Simulation summary

Hf2ZrC3 (P-3m1, #164), on the lattice of ZrTa2C3 / r2SCAN / electronic DOS in a window of about ±0.2 eV centered on the Fermi energy: 0.121 states/eV per atom
hcp copper, +1.6% biaxial strain in the (0001) plane, other dimensions held / PBE+D3(BJ) / electronic DOS in a window of about ±0.2 eV centered on the Fermi energy: 0.326 states/eV per atom / average electron speed at the Fermi level: 9.891 10⁵ m/s / ΔE vs. the undeformed cell: 5.776 meV/atom
SnCuO2, sheet, +1.6% uniaxial strain along a shortest lattice vector, other dimensions held / PBEsol (remark: doubtful) / electronic DOS in a window of about ±0.2 eV centered on the Fermi energy: 0.299 states/eV per atom
NiCoCaP2 (I-4m2, #119), +3.6% uniaxial strain along [001] / PBEsol / electronic DOS in a window of about ±0.2 eV centered on the Fermi energy: 0.713 states/eV per atom / spin polarization around the Fermi energy: -31.26 % / maximum atom-resolved spin moment: 0.605 Bohr magnetons / ΔE vs. the undeformed cell: 8.134 meV/atom / uniaxial stress (+ tensile, − compressive): 4.904 GPa
TaNbHf2Si4 (Pmmm, #47), at 12 GPa / r2SCAN / electronic DOS in a window of about ±0.2 eV centered on the Fermi energy: 0.437 states/eV per atom
PbSi4CGe4 (R3m) / PBE / electronic DOS in a window of about ±0.2 eV centered on the Fermi energy: 0.236 states/eV per atom
PtPdGeSi (Pmn21, #31), on the lattice of PdNiGeSi / PBE / electronic DOS in a window of about ±0.2 eV centered on the Fermi energy: 0.234 states/eV per atom
CoCuIn3 (P3m1), +2% biaxial strain in the (11-20) plane / SCAN / electronic DOS in a window of about ±0.2 eV centered on the Fermi energy: 0.377 states/eV per atom
IrPtSi2 (P21/m), +0.75% biaxial strain in the (001) plane / revTPSS / electronic DOS in a window of about ±0.2 eV centered on the Fermi energy: 0.137 states/eV per atom
3C-silver / revPBE / electronic DOS in a window of about ±0.2 eV centered on the Fermi energy: 0.277 states/eV per atom / average electron speed at the Fermi level: 14.08 10⁵ m/s / Voigt–Reuss–Hill shear modulus: 23.08 GPa / polycrystalline Young's modulus (Hill): 62.68 GPa / stiffness matrix element C11: 87.07 GPa / stiffness matrix element C12: 66.96 GPa; vs experiment: shear modulus 30.3 GPa (fcc), Young's modulus 75.8 GPa (fcc, average), C11 124 GPa (fcc, 298 K), C12 89.4 GPa (single crystal)
T-La2CuO4 (I4/mmm), -1% uniaxial strain along [001] / LDA / electronic DOS in a window of about ±0.2 eV centered on the Fermi energy: 0.178 states/eV per atom
alpha-tin monoxide, -0.75% biaxial strain in the (001) plane / PBE+D3(BJ) / electronic DOS in a window of about ±0.2 eV centered on the Fermi energy: 0.044 states/eV per atom / ΔE vs. the undeformed cell: 1.081 meV/atom / half-trace of the in-plane stress tensor (compression negative): -1.294 GPa
WMo2 (P-3m1) / LDA (VWN) / electronic DOS in a window of about ±0.2 eV centered on the Fermi energy: 0.565 states/eV per atom / average electron speed at the Fermi level: 7.613 10⁵ m/s
NbNiAl2 (I-4m2), +1% uniaxial strain along [100] / PBEsol / electronic DOS in a window of about ±0.2 eV centered on the Fermi energy: 0.863 states/eV per atom / average electron speed at the Fermi level: 2.878 10⁵ m/s
TaNb2B2 (P4/mbm), +3% biaxial strain in the (001) plane / revTPSS / electronic DOS in a window of about ±0.2 eV centered on the Fermi energy: 0.320 states/eV per atom
Ru5Nb2Ta2Ti (P4/mmm, #123), +1.5% biaxial strain in the (001) plane / PBE / electronic DOS in a window of about ±0.2 eV centered on the Fermi energy: 1.025 states/eV per atom / ΔE vs. the undeformed cell: 6.021 meV/atom / half-trace of the in-plane stress tensor (compression negative): 4.084 GPa
L10 FePt (P4/mmm) / LDA / electronic DOS in a window of about ±0.2 eV centered on the Fermi energy: 0.711 states/eV per atom / average electron speed at the Fermi level: 4.662 10⁵ m/s / spin polarization around the Fermi energy: -18.08 % / maximum atom-resolved spin moment: 2.670 Bohr magnetons; vs experiment: ordered moment 2.8 μB (for Fe, by neutron diffraction, on a bulk sample)
Zr3WSi2Ge2 (Pm, #6), on the lattice of WTi3Si2Ge2 / rSCAN / electronic DOS in a window of about ±0.2 eV centered on the Fermi energy: 0.527 states/eV per atom
MoHfN2 (P-3m1, #164), +2.25% uniaxial strain along [1-100] / r2SCAN / electronic DOS in a window of about ±0.2 eV centered on the Fermi energy: 0.341 states/eV per atom
WHfS3Se (P3m1) / PBE / electronic DOS in a window of about ±0.2 eV centered on the Fermi energy: 0.257 states/eV per atom
C15 TaBe2, at 3 GPa / PW91 / electronic DOS in a window of about ±0.2 eV centered on the Fermi energy: 0.646 states/eV per atom
Ni (Fm-3m) / PW91 / electronic DOS in a window of about ±0.2 eV centered on the Fermi energy: 1.603 states/eV per atom / average electron speed at the Fermi level: 2.911 10⁵ m/s / spin polarization around the Fermi energy: -78.91 % / maximum atom-resolved spin moment: 0.633 Bohr magnetons; vs experiment: ordered moment 0.6 μB (for Ni, reduced to saturation at 0 K)
Ba2BiTaO6 (P4/mmm) / LDA / electronic DOS in a window of about ±0.2 eV centered on the Fermi energy: 0.096 states/eV per atom
TaSbSe5 (I4mm, #107) / LDA / electronic DOS in a window of about ±0.2 eV centered on the Fermi energy: 0.436 states/eV per atom
Zr3HfN4 (C2/m, #12), +2.4% uniaxial strain along [010], other dimensions held / LDA (VWN) / electronic DOS in a window of about ±0.2 eV centered on the Fermi energy: 0.326 states/eV per atom
Ge2PbSiN4 (I-4, #82) / PBE / electronic DOS in a window of about ±0.2 eV centered on the Fermi energy: 0.042 states/eV per atom
gamma-iron / r2SCAN (remark: not the ground state) / electronic DOS in a window of about ±0.2 eV centered on the Fermi energy: 0.790 states/eV per atom / average electron speed at the Fermi level: 4.500 10⁵ m/s / spin polarization around the Fermi energy: -66.85 % / maximum atom-resolved spin moment: 2.921 Bohr magnetons; vs experiment: ordered moment 0.7 μB (fcc, for Fe, metastable fcc phase)
cubic niobium nitride / WC / electronic DOS in a window of about ±0.2 eV centered on the Fermi energy: 0.475 states/eV per atom
SiSeH2 (P4/mmm, #123) / WC / electronic DOS in a window of about ±0.2 eV centered on the Fermi energy: 0.340 states/eV per atom / average electron speed at the Fermi level: 6.533 10⁵ m/s
AgNiAl2 (R3m) / PBE+D2 / electronic DOS in a window of about ±0.2 eV centered on the Fermi energy: 0.497 states/eV per atom / average electron speed at the Fermi level: 5.263 10⁵ m/s
simple cubic Bi (Pm-3m) / WC / electronic DOS in a window of about ±0.2 eV centered on the Fermi energy: 0.593 states/eV per atom / average electron speed at the Fermi level: 15.81 10⁵ m/s
ReMoS4 (P-6m2, #187), on the lattice of MoReSe4 / LDA / electronic DOS in a window of about ±0.2 eV centered on the Fermi energy: 0.499 states/eV per atom